First-principles data

* MnPtNiGe (space group F-43m, #216): PBEsol density of states within about 0.2 eV of the Fermi energy 0.614 states/eV per atom, mean magnitude of the group velocity on the Fermi surface 4.561 10⁵ m/s, degree of spin polarisation around EF -20.59 %, largest local spin magnetic moment μ_spin 3.531 μB
* InGa4BN6 (space group P3m1, #156): MACE-MPA-0 (machine-learned potential) E_f -0.28 eV per atom
* Si7Ge (space group P-43m, #215), biaxially strained by -1.2% in the (001) plane: GW (G0W0@PBE) computed direct gap Eg,dir 0.759 eV
* Ga4PNSb2 (space group I-4, #82): LDA mean atomic volume 20.3 Å^3/atom
* Ga2Sb3N4As (space group Imm2, #44): PBEsol (remark: doubtful) density of states within about 0.2 eV of the Fermi energy 0.212 states/eV per atom
* EuCdZnP2 (space group P3m1, #156): LDA (remark: doubtful) density of states within about 0.2 eV of the Fermi energy 0.029 states/eV per atom, degree of spin polarisation around EF 89.03 %
* Sc3Ga2N5 (space group R-3m, #166), keeping the Sc3In2N5 lattice: SCAN harmonic mean of the directional hole effective masses 0.603 mₑ
* YScAlN3 (space group C2/m, #12): optB88-vdW harmonic mean of the directional hole effective masses 0.411 mₑ
* W2TiRuO8 (space group P2/m, #10), +3% biaxial (001) strain at constant perpendicular cell length: PBE avg. NN distance rNN 1.976 Å, minimum first-shell coordination distance d_min of Ru 2.095 Å, d_max from Ru to its first coordination shell 2.106 Å
* Li2Cu2NCl (space group Immm), +1.5% biaxial strain in the (010) plane, other dimensions held: PBE0 computed bandgap 3.47 eV
* MoW4 (space group C2/m, #12): LDA density of states within about 0.2 eV of the Fermi energy 0.510 states/eV per atom
* tetragonal ZrO2, -2.25% [110] uniaxial strain: PBEsol unit-cell edge length a 3.558 Å, lattice parameter c 5.200 Å, ρ_calc 6.221 g cm⁻³, avg. NN distance rNN 2.068 Å, minimum first-shell coordination distance d_min of Zr 2.068 Å, d_max from Zr to its first coordination shell 2.068 Å; vs experimental value: unstrained ZrO2 (P42/nmc): a = 3.599, c = 5.159 Å (powder X-ray diffraction); unstrained ZrO2 (tetragonal, P42/nmc): density 6.09 g/cm³ (ceramic, Y2O3-stabilised)
* Sc5InN6 (space group P2/m, #10), -2% [010] uniaxial strain: r2SCAN mean atomic volume 11.5 Å^3/atom
* PbFe2SnO6 (space group R3, #146): PBE largest local spin magnetic moment μ_spin 3.931 μB
* InGaAl2Sb4 (space group P-4m2, #115): PET-OMAD-S+D3(BJ) (machine-learned potential) lowest optical phonon frequency at Γ (imaginary shown as negative) 39.88 1/cm
* Pt2Si (space group P63/mmc), at 12 GPa: PBE density of states within about 0.2 eV of the Fermi energy 0.424 states/eV per atom